First-principles data

Mg$_3$ZnO$_4$ [P4/mmm] / DFT-r2SCAN / V/N: 9.4 Å3/atom
MgGaCH [P4/mmm] / SevenNet-l3i5 (machine-learned potential) / V/N: 10.6 Å3/atom
Na$_2$SiO$_3$ [Cmc2$_1$], ε$_{biax}$ = +1.2% in the (010) plane / PET-MAD-S 1.6 (machine-learned potential) / V/N: 12.9 Å3/atom [expt.: unstrained Na2SiO3 (Cmc21): volume 12.58 Å³/atom (diffraction)]
Cu2SnF6 [P-31m] / DFT-PBEsol / V/N: 13.4 Å3/atom
Y$_2$ScInN$_4$ [I$\bar{4}$m2], ε$_{biax}$ = +4.5% in the (001) plane / DFT-PBE / V/N: 14.4 Å3/atom
tetragonal PbTiO3 [P4mm], +0.8% uniaxial strain along [001] / PW91 / V/N: 14.1 Å3/atom [expt.: unstrained PbTiO3 (P4mm): volume 12.63 Å³/atom (diffraction)]
In$_5$As$_4$Sb [R3m] / GFN1-xTB (tight binding) / V/N: 29.4 Å3/atom
FeWSn2 [P21], +2.4% biaxial strain in the (010) plane / PET-OMat-S (machine-learned potential) / V/N: 18.7 Å3/atom
BiSbTe$_3$ [P2/m] / PBE+D3(BJ) / V/N: 32.6 Å3/atom
CO$_2$ [P6$_4$22] / DFT-PBEsol / V/N: 8.1 Å3/atom [expt.: CO2 (Pa-3): volume 14.82 Å³/atom (150 K, diffraction)]
CdZn$_2$O$_3$ [Cmc2$_1$] / DFT-PBE / V/N: 13.8 Å3/atom
CdSnS$_2$ [R3m], ε_[1$\bar{1}$00] = -1.5%, uniaxial / PET-OMAD-S+D3(BJ) (machine-learned potential) / V/N: 24.7 Å3/atom